Calculated properties

Mg$_{4}$CuAl (I422)
functional: HSE12
calculated energy band gap: 0.00 eV

Na$_{2}$PbI$_{4}$ (Cmmm)
functional: HSE06 hybrid DFT
calculated energy band gap: 3.60 eV

RbIn$_{2}$ClBr$_{2}$ (I4/mmm)
functional: HSE06 hybrid DFT
calculated energy band gap: 2.53 eV

Li2HgPbO4 (I-42m)
functional: evGW@r²SCAN
calculated energy band gap: 1.69 eV

KMgSb (P4/nmm)
functional: mBEEF
calculated energy band gap: 1.72 eV

Hg5Se4Te (R3m)
functional: HSE06 hybrid DFT
calculated energy band gap: 0.00 eV

Cd$_{2}$Mg$_{2}$SeS$_{3}$ (C2)
functional: r2SCAN meta-GGA
calculated energy band gap: 2.52 eV

CsHO (Cmc2$_{1}$)
functional: HSE06 hybrid DFT
calculated energy band gap: 5.43 eV

YPt$_{2}$Zn$_{3}$ (Imm2), at the lattice parameters of YPt$_{2}$Au$_{3}$
functional: HSE06 hybrid DFT
calculated energy band gap: 0.00 eV

AgZn$_{2}$InO$_{4}$ (I$\bar{4}$2m), under uniaxial strain of -3% in the [110] direction, other dimensions fixed
functional: DFT (PBEsol)
calculated energy band gap: 0.00 eV

GaAl3N4 (C2/m), -0.5% biaxial strain in the (001) plane
functional: MGGAC
calculated energy band gap: 4.53 eV
experiment: Al0.75Ga0.25N (alloy, wurtzite, P63mc): band gap 5.25 eV (film, 300 K, deep-UV photoluminescence)

TiPtS$_{4}$ (P$\bar{3}$m1)
functional: HSE06+D3(BJ)
calculated energy band gap: 0.45 eV